DFT results

Within r2SCAN+SOC, CsKH2I4 in I422 is found to have an electron effective mass of 0.72 electron masses.
MgZn6Se5Te2 in R3m was studied in GGA-PBEsol, where its theoretical smallest direct gap equals 0.215 eV.
LaNbO4 in Cmc21 was studied in HSE, where its theoretical band gap equals 4.4 eV. Experiment gives LaNbO4 (monoclinic fergusonite, C2/c) a band gap of 4.35 eV (powder, UV-vis diffuse reflectance).
Within r²SCAN, PtAlO4 (platinum aluminum oxide) in Cmmm is found to have a volume of 10 Å³ per atom.
Within HISS, In3GaSe3S in Cm (+1.5% strain along [001], no Poisson relaxation) is found to have a theoretical smallest direct gap of 1.586 eV.
Within r²SCAN, rhombohedral perovskite lanthanum aluminium oxide (+2.4% (10-10) biaxial strain) is found to have an energy relative to the unstrained cell of 13.60 meV/atom and a mean in-plane stress, positive in tension of 8.900 GPa.
Within r²SCAN, Ti2Zr4B3C in C2 is found to have a density of states within about 0.2 eV of the Fermi level of 0.502 states/eV per atom.
KHSe in R3m was studied in GGA-PBEsol, where its static dielectric constant equals 6.
Within GGA-PBEsol, CsCl-type RhIn (+1.6% (110) biaxial strain) (remark: without LO-TO splitting) is found to have a highest zone-center phonon of 187 cm⁻¹.
Within r²SCAN, In2Ga5As7 (indium gallium arsenide) in R3m is found to have a lowest optical phonon at the zone centre (negative if imaginary) of 30.85 cm⁻¹.
Within WC, CsLiCdS2 (cesium lithium cadmium sulfide) in I-4m2 (remark: doubtful: it includes the strain energy of another functional's geometry) is found to have a formation energy of -1.1 eV per atom.
ordered Mg0.25Cd0.75Te in Pmm2 (strained +1.2% in shear between [001] and [010]) was studied in r²SCAN, where its lowest optical phonon at the zone centre (negative if imaginary) equals 33.82 cm⁻¹.
Within GGA-PBEsol, MgGa2SiN4 in Pmm2 is found to have a formation energy of -0.8 eV per atom.
InGa3P2As2 in Cm was studied in HSE, where its theoretical band gap equals 1.5 eV.
Within MS-PBEl, Zr2NbN in P63/mmc is found to have a volume of 17 Å³ per atom.
Within TASK, Tl3SbSe3 in R3m (in the unit cell of Tl3AsSe3) is found to have a theoretical band gap of 1.6 eV.
Within r2SCAN+SOC, TaNO in C2/m (+2.4% (100) biaxial strain) is found to have a theoretical smallest direct gap of 2.638 eV. In experiments on unstrained TaNO (C2/m), the smallest direct gap is 2.59 eV (powder, optical).
Within DD-PBE0, M'-YTaO4 in P2/c (-1% biaxial strain in the (010) plane) is found to have a theoretical smallest direct gap of 6.695 eV. Experimentally, unstrained YTaO4 (C2/c) has an optical gap of 5.0 eV (single crystal, absorption edge from Tauc plots of polarized transmittance).
Within evGW0@PBEsol, Cu2AlBSe4 in I-4 (+3% uniaxial strain along [001], other dimensions held) is found to have a theoretical smallest direct gap of 2.257 eV.
AuGeAs2 in C2/m was studied in GGA-PBEsol, where its lowest optical phonon at the zone centre (negative if imaginary) equals 53.69 cm⁻¹.
Within GGA-PBEsol, Ag2CoBr4 (silver cobalt bromide) in I-42m is found to have a formation energy of -0.4 eV per atom.
Hg2ZnSe3 (mercury zinc selenide) in P3m1 (P = 2 GPa) was studied in HSEsol, where its volume equals 25 Å³ per atom.
Within CHGNet 0.3.0 (machine-learned potential), KLiCu2Br4 in I222 (+1% uniaxial strain along [010]) is found to have an energy relative to the unstrained cell of 0.093 meV/atom and a uniaxial stress, positive in tension of 0.104 GPa.
Within GGA-PBEsol, YPt3Ge (yttrium platinum germanide) in P4mm is found to have a formation energy of -0.9 eV per atom.
Within GGA-PBEsol, Ga3In2S2 (gallium indium sulfide) in R-3m is found to have a formation energy of -0.1 eV per atom.
Within GGA-PBEsol, Y2CoCuC (yttrium cobalt copper carbide) in P4/mmm is found to have an elastic constant C33 of 363.1 GPa, an elastic constant C44 of 37.34 GPa, a Drude plasma energy (mean over directions) of 3.990 eV, a Drude plasma energy (in the basal plane) of 3.560 eV, a Drude plasma energy (along c) of 4.735 eV and a resistivity times mean free path, ρλ (mean over directions) of 15.56 10⁻¹⁶ Ω m².
Within PET-OMat-S (machine-learned potential), Ca2Pd3Si (calcium palladium silicide) in R-3m (-1% (11-20) biaxial strain) is found to have a volume of 18 Å³ per atom.
Within GGA-PBEsol, RaSr2Se3 (radium strontium selenide) in P-3m1 (+2% (11-20) biaxial strain) is found to have a static dielectric constant of 13.
intermetallic TiIrRhGa in I-4m2 was studied in r2SCAN+SOC, where its volume equals 14 Å³ per atom.
Zn4InGaO7 (zinc indium gallium oxide) in P6_3/mmc (+1.2% (0001) biaxial strain) was studied in r²SCAN, where its static dielectric constant equals 10.
B2NP in P-4m2 (+2% uniaxial strain along [001]) was studied in PBEsol on HSE06 bands+SOC (remark: doubtful), where its electron mobility at 300 K (mean over directions) equals 695.0 cm²/(V s), its electron mobility at 300 K (along the stress) equals 386.4 cm²/(V s), its electron mobility at 300 K (across the stress, on average) equals 849.3 cm²/(V s), its hole mobility at 300 K (mean over directions) equals 457.7 cm²/(V s), its hole mobility at 300 K (along the stress) equals 440.3 cm²/(V s) and its hole mobility at 300 K (across the stress, on average) equals 466.4 cm²/(V s).
Be2GeSiP4 in I-4 was studied in SG4, where its hole mass (harmonic mean over directions) equals 0.267 m_e.